First-principles data

LDA predicts that half-Heusler LuNiSb in F-43m has a volume per atom of 19.0 Å³ per atom. In experiments on LuNiSb (F-43m), the volume is 20.04 Å³/atom (diffraction). PET-OMAD-S (machine-learned potential) predicts that HfP6Sc3Ti2 in C2/m has a volume per atom of 16.8 Å³ per atom.